Computed values

compound  space group  functional  computed largest spacing between adjacent energy levels near the Fermi level [eV]  computed HOMO-LUMO gap [eV]  experiment
MgTe  F-43m  r2SCAN+D3(BJ)  3.105  3.105  band gap 3.5 eV (quoted in the Experimental column of Table 1)